Calculated properties

When La2PdCu (P21/m, no. 11) is calculated with DFT (r2SCAN), the volume per atom is 25.5 Å³ per atom.
When Ca2SnTe3 (Immm) is calculated with r²SCAN+rVV10, the volume per atom is 32.2 Å³ per atom.
When Ag7SeS3 (Cm, no. 8) is calculated with DFT (r2SCAN), the volume per atom is 20.7 Å³ per atom.
We ran DFT (r2SCAN) on Pd9Sn2Sb (P4/mmm) and found that its volume per atom is 16.1 Å³ per atom.
We ran DFT (r2SCAN) on Y5TaN6 (C2/m, no. 12) and found that its volume per atom is 13.6 Å³ per atom.
We ran r²SCAN+rVV10 on CeHg2I8 (C2/m, no. 12) and found that its volume per atom is 41.7 Å³ per atom.
When PrNi2Ge2 (I4/mmm) is measured, the volume is 16.77 Å³/atom (diffraction). When PrNi2Ge2 (I4/mmm) is calculated with DFT (r2SCAN), the volume per atom is 16.9 Å³ per atom.
We ran r²SCAN+rVV10 on Ag2PtBr4 (Cmce, no. 64) and found that its volume per atom is 26.1 Å³ per atom.
We ran DFT (r2SCAN) on BaPb2F6 (C2/m, no. 12) and found that its volume per atom is 22.1 Å³ per atom.
We ran DFT (r2SCAN) on Fr2NiH6 (Fm-3m, no. 225) and found that its volume per atom is 20.0 Å³ per atom.
When TmAlB4 (Pbam, no. 55) is calculated with DFT (r2SCAN), the volume per atom is 9.9 Å³ per atom.
We ran DFT (r2SCAN) on Y2ScCu (Imm2, no. 44) and found that its volume per atom is 24.9 Å³ per atom.
We ran DFT (r2SCAN) on ScAg2Ga (F-43m, no. 216) and found that its volume per atom is 17.7 Å³ per atom.
We ran r²SCAN+rVV10 on Rb3Sc2PaS6 (C2/m, no. 12) and found that its volume per atom is 25.2 Å³ per atom.
We ran DFT (r2SCAN) on Hf2Pt2In (P4/mbm, no. 127) and found that its volume per atom is 19.1 Å³ per atom.
We ran DFT (r2SCAN) on Zr2Si2SeS (P4mm) and found that its volume per atom is 17.9 Å³ per atom.
We ran DFT (r2SCAN) on Ni2In2Ga (Immm) and found that its volume per atom is 15.9 Å³ per atom.
We ran DFT (r2SCAN) on LaCu2Zn9 (I41/amd, no. 141) and found that its volume per atom is 15.3 Å³ per atom.
Experiment gives C6H7N3OS (P-1) a volume of 9.78 Å³/atom (123 K, diffraction). We ran r²SCAN+rVV10 on C6H7N3OS (P-1, no. 2) and found that its volume per atom is 9.3 Å³ per atom.
When Ti3Zn2Al2 (Cmmm, no. 65) is calculated with DFT (r2SCAN), the volume per atom is 15.5 Å³ per atom.
When NbNiZn (P-62m) is calculated with DFT (r2SCAN), the volume per atom is 13.7 Å³ per atom.
We ran DFT (r2SCAN) on TiCoBi (F-43m) and found that its volume per atom is 17.9 Å³ per atom.
When Sc3NiGa3 (C2/m, no. 12) is calculated with DFT (r2SCAN), the volume per atom is 18.1 Å³ per atom.
When LaRuCuGa2 (P4/nmm, no. 129) is calculated with DFT (r2SCAN), the volume per atom is 18.7 Å³ per atom.
When Na3NpCl6 (R-3) is calculated with r²SCAN+U, the volume per atom is 27.9 Å³ per atom.
When Nb2FeIn (P4/mmm, no. 123) is calculated with DFT (r2SCAN), the volume per atom is 17.1 Å³ per atom.
When Cs3Cu2HgF9 (P-3m1) is calculated with DFT (r2SCAN), the volume per atom is 15.9 Å³ per atom.
We ran DFT (r2SCAN) on La2Fe (C2/m, no. 12) and found that its volume per atom is 29.9 Å³ per atom.
When Ac4NiGa3O12 (I4/mmm, no. 139) is calculated with r²SCAN+U, the volume per atom is 12.2 Å³ per atom.
We ran r²SCAN+rVV10 on LiTl3Np2Te6 (C2/m, no. 12) and found that its volume per atom is 33.8 Å³ per atom.
As measured, C5H9N3 (P212121) has a volume of 8.46 Å³/atom (120 K, diffraction). We ran r²SCAN+rVV10 on C5H9N3 (P212121, no. 19) and found that its volume per atom is 8.0 Å³ per atom.
We ran DFT (r2SCAN) on Ca8Ga2Ge (C2/m) and found that its volume per atom is 30.5 Å³ per atom.